Simulation summary

## NbAgNa2O4 in I-42m
PBEsol results
remark: without LO-TO splitting
highest optical phonon frequency at Γ: 792 cm⁻¹

## RuPd2Sc3 in P4/mmm
MACE-MPA-0 (machine-learned potential) results
remark: without LO-TO splitting
highest optical phonon frequency at Γ: 267 cm⁻¹

## K2HgSiSe4 in I-42m, +2.4% uniaxial strain along [001], other dimensions held
r2SCAN results
remark: without LO-TO splitting
highest optical phonon frequency at Γ: 394 cm⁻¹

## InCu2Zr in Pmmm
PBEsol results
remark: without LO-TO splitting
highest optical phonon frequency at Γ: 196 cm⁻¹

## OsCsF6 in R-3, +3% uniaxial strain along [1-100], other dimensions held
PBEsol results
remark: without LO-TO splitting
highest optical phonon frequency at Γ: 662 cm⁻¹

## AlTaMg2B8 in P6/mmm
HSE06 results
remark: without LO-TO splitting
highest optical phonon frequency at Γ: 962 cm⁻¹

## HgTi2Cl4 in C2/m, at 2 GPa
LDA results
remark: without LO-TO splitting
highest optical phonon frequency at Γ: 428 cm⁻¹

## BiInNi in P6_3mc
HSE06 results
remark: without LO-TO splitting
highest optical phonon frequency at Γ: 180 cm⁻¹

## MoW4Nb in P3m1
PET-OMat-S (machine-learned potential) results
remark: without LO-TO splitting
highest optical phonon frequency at Γ: 250 cm⁻¹

## Mg5Co in P4/mmm
HSE06 results
remark: without LO-TO splitting
highest optical phonon frequency at Γ: 337 cm⁻¹

## LuScIn2N4 in R-3m
PBEsol results
remark: without LO-TO splitting
highest optical phonon frequency at Γ: 586 cm⁻¹

## NaLiAu2F8 in C2/m
PBE0 results
remark: without LO-TO splitting
highest optical phonon frequency at Γ: 619 cm⁻¹

## KAgO in P4/nmm
LDA results
remark: without LO-TO splitting
highest optical phonon frequency at Γ: 344 cm⁻¹

## Sn2GaAg in P4/mmm
PBEsol results
remark: without LO-TO splitting
highest optical phonon frequency at Γ: 120 cm⁻¹

## AlGa3P2Sb2 in Amm2
PET-OMat-S (machine-learned potential) results
remark: without LO-TO splitting
highest optical phonon frequency at Γ: 382 cm⁻¹

## β-GaS in P63/mmc, +1% uniaxial strain along [11-20]
rVV10 results
remark: without LO-TO splitting
highest optical phonon frequency at Γ: 341 cm⁻¹
lab value: unstrained GaS (β, P63/mmc): highest zone-centre phonon = 360.7 cm⁻¹ (293 K, A1g, Raman-active modes, Raman scattering)

## Ru2LaAlGe2 in P4mm
PET-OMat-S (machine-learned potential) results
remark: without LO-TO splitting
highest optical phonon frequency at Γ: 264 cm⁻¹

## CaO, +0.8% biaxial strain in the (111) plane
r2SCAN results
remark: without LO-TO splitting
highest optical phonon frequency at Γ: 276 cm⁻¹
lab value: unstrained CaO (Fm-3m): highest zone-centre phonon = 311 cm⁻¹

## SnBi2SrO6 in R3, at 4 GPa
r2SCAN results
remark: without LO-TO splitting
highest optical phonon frequency at Γ: 613 cm⁻¹

## AuKI2 in P6_3/mmc
PBEsol results
remark: without LO-TO splitting
highest optical phonon frequency at Γ: 212 cm⁻¹

## SrAgIn in Imm2
PBEsol results
remark: without LO-TO splitting
highest optical phonon frequency at Γ: 139 cm⁻¹

## Sc2Sr3O6 in I4/mmm
PBEsol results
remark: without LO-TO splitting
highest optical phonon frequency at Γ: 674 cm⁻¹

## GaAgAu2 in I4/mmm
WC results
remark: without LO-TO splitting
highest optical phonon frequency at Γ: 173 cm⁻¹

## SrCaO4 in C2
PET-OMat-S (machine-learned potential) results
remark: without LO-TO splitting
highest optical phonon frequency at Γ: 838 cm⁻¹

## Fr2MoAuI6 in Fm-3m
HSE06 results
remark: without LO-TO splitting
highest optical phonon frequency at Γ: 165 cm⁻¹

## ZnAg3CuHf in R3m
HSE06 results
remark: without LO-TO splitting
highest optical phonon frequency at Γ: 298 cm⁻¹

## Ni2ZrMg in Fm-3m, +0.75% shear strain between [001] and [110]
PET-MAD-S 1.6 (machine-learned potential) results
remark: without LO-TO splitting
highest optical phonon frequency at Γ: 295 cm⁻¹

## Ga4As2BiP in I-4, +1.6% biaxial strain in the (110) plane
PBEsol results
remark: without LO-TO splitting
highest optical phonon frequency at Γ: 319 cm⁻¹

## RbNaZn2As2 in P-3m1
PET-OMat-S (machine-learned potential) results
remark: without LO-TO splitting
highest optical phonon frequency at Γ: 230 cm⁻¹

## SnAgAu2 in I-4m2
MACE-MPA-0 (machine-learned potential) results
remark: without LO-TO splitting
highest optical phonon frequency at Γ: 118 cm⁻¹

## Cu2NiMn in I-4m2
HSE06 results
remark: without LO-TO splitting
highest optical phonon frequency at Γ: 250 cm⁻¹

## CdCs2S2 in Ibam, -1.6% biaxial strain in the (010) plane
PBEsol results
remark: without LO-TO splitting
highest optical phonon frequency at Γ: 274 cm⁻¹